DFT results

(110) B2 MgAu surface, 6.9 Å film
functional: DFT (PBEsol)
E$_{surf}$: 1.0 J m⁻²

white tin (Sn), (110) slab, 8.2 Å film
functional: RPBE
calculated E$_{g}$: 0.0 eV
measured: bulk Sn (I41/amd): band gap = 0 eV (a metal, no gap)

tetragonal Ni$_{2}$FePt (#123)
functional: DFT (r2SCAN)
remark: doubtful: it includes the strain energy of another functional's geometry
NiFe–NiPt mixing energy (P4/mmm endmembers as reference): -125.4 meV/atom

Cd$_{2}$FeCoBr$_{8}$, atomically thin sheet
functional: DFT (PBE)
workfunction: 5.6 eV

TiTaC (P3m1), (11-20) surface, 9.2 Å film
functional: DFT (PBEsol)
workfunction: 3.5 eV

BiSbSeTe2 (P21/m), sheet, 2 layers
functional: SevenNet-0+D3(BJ) (machine-learned potential)
energy of cleavage: 0.4 J m⁻²

monoclinic HfTiSi$_{2}$ (#11)
functional: PET-OMat-S (machine-learned potential)
atomic volume: 16 Å³/atom

rhombohedral InAlAsBi (#160), Si dopant on an As site ($\mathrm{Si_{As}}$), 1 in 7
functional: DFT (PBE)
substitution energy E$_{sub}$: 1.3 eV

InSb$_{3}$Se$_{3}$Te$_{3}$, atomically thin sheet
functional: HSE06@PBE
calculated largest E$_{g}$ near the Fermi energy: 0.869 eV
calculated E$_{gap}$ (HOMO-LUMO): 0.869 eV

(100) monoclinic PtNiSiGe surface (#4), 10.8 Å film
functional: DFT (LDA)
workfunction: 5.0 eV

HfMoWTiO8 (Pmmm)
functional: AM05+U
total magnetic moment per atom: 0.3 μB per atom

monoclinic Co$_{2}$Ir$_{7}$Ag$_{2}$Cu (#6)
functional: SevenNet-l3i5 (machine-learned potential)
atomic volume: 14 Å³/atom